{"compound": "monoclinic BF₄Hg", "space_group": "C2/m", "method": "r2SCAN+rVV10", "volume [Å³/atom]": 13.7}
{"compound": "tetragonal Ge₃Ir₄NiY₂", "space_group": "P4̄m2", "method": "r²SCAN", "volume [Å³/atom]": 17.3}
{"compound": "hexagonal Al₃CoHf₃Si₂", "space_group": "P6̄2m", "method": "r²SCAN", "volume [Å³/atom]": 16.0}
{"compound": "orthorhombic GaMg₁₄Mn", "space_group": "Amm2", "method": "r²SCAN", "volume [Å³/atom]": 21.4}
{"compound": "hexagonal Ba₅Ga₅Sb", "space_group": "P6̄m2", "method": "r²SCAN", "volume [Å³/atom]": 30.9}
{"compound": "tetragonal Cu₈Pd", "space_group": "I4/mmm", "method": "r²SCAN", "volume [Å³/atom]": 11.9}
{"compound": "hexagonal CoGaS₇Sm₃", "space_group": "P6₃", "method": "r²SCAN", "volume [Å³/atom]": 21.3}
{"compound": "monoclinic I₄KSb", "space_group": "C2/m", "method": "r2SCAN+rVV10", "volume [Å³/atom]": 42.5}
{"compound": "monoclinic KCo(HCO₂)₃", "space_group": "C2/c", "method": "r2SCAN+U", "volume [Å³/atom]": 11.7, "measured": "volume = 11.75 Å³/atom (293 K, diffraction)"}
{"compound": "Sc2Pd6Al", "space_group": "R-3m", "method": "r²SCAN", "volume [Å³/atom]": 16.7}
{"compound": "BaCeSn2S6", "space_group": "Pmc21", "method": "r²SCAN", "volume [Å³/atom]": 24.6, "measured": "volume = 23.97 Å³/atom (153 K, diffraction)"}
{"compound": "rhombohedral F₆PdPt", "space_group": "R3̄", "method": "r²SCAN", "volume [Å³/atom]": 13.1, "measured": "volume = 13.11 Å³/atom (diffraction)"}
{"compound": "orthorhombic AgBPd₃", "space_group": "Amm2", "method": "r²SCAN", "volume [Å³/atom]": 14.2}
{"compound": "La2Pd4InGe3", "space_group": "P-4m2", "method": "r²SCAN", "volume [Å³/atom]": 20.2}
{"compound": "orthorhombic CaCuRhSr", "space_group": "Amm2", "method": "r²SCAN", "volume [Å³/atom]": 24.8}
{"compound": "Y2PtGeSi", "space_group": "C2/m", "method": "r²SCAN", "volume [Å³/atom]": 20.4}